DFT results

- Al2AsSb (R3m): PET-MAD-S 1.6 (machine-learned potential) (remark: without LO-TO splitting) highest Γ-point phonon frequency 368 cm⁻¹
- tetragonal Li₄AsH (I4₁/a, #88), -2.25% uniaxial strain along [001]: r2SCAN+D3(BJ)-ATM (remark: without LO-TO splitting) highest Γ-point phonon frequency 963 cm⁻¹
- zincblende Si₀.₅Ge₀.₅ (F4̄3m, #216): PBE (remark: without LO-TO splitting) highest Γ-point phonon frequency 397 cm⁻¹; vs expt.: Si0.5Ge0.5 (diamond-type random alloy, Fd-3m): highest zone-centre phonon 490 cm⁻¹ (film, 300 K, Raman scattering)
- alpha-quartz silica: BKS (force field) (remark: without LO-TO splitting) highest Γ-point phonon frequency 1228 cm⁻¹; vs expt.: highest zone-centre phonon 1157 cm⁻¹ (1.5 K, infrared reflectivity fit)
- Ge2Au2Te5 (P-3m1): rVV10 (remark: without LO-TO splitting) highest Γ-point phonon frequency 143 cm⁻¹
- orthorhombic TaNbCN (Pmm2, #25): PBE (remark: without LO-TO splitting) highest Γ-point phonon frequency 622 cm⁻¹
- tetragonal ordered Cd₀.₅Hg₀.₅Se (P4̄m2, #115), -1.5% biaxial strain in the (001) plane: LDA (remark: without LO-TO splitting) highest Γ-point phonon frequency 196 cm⁻¹
- trigonal InGaSeTe (P3̄m1, #164), +2% biaxial strain in the (0001) plane, other dimensions held: r2SCAN+rVV10 (remark: without LO-TO splitting) highest Γ-point phonon frequency 248 cm⁻¹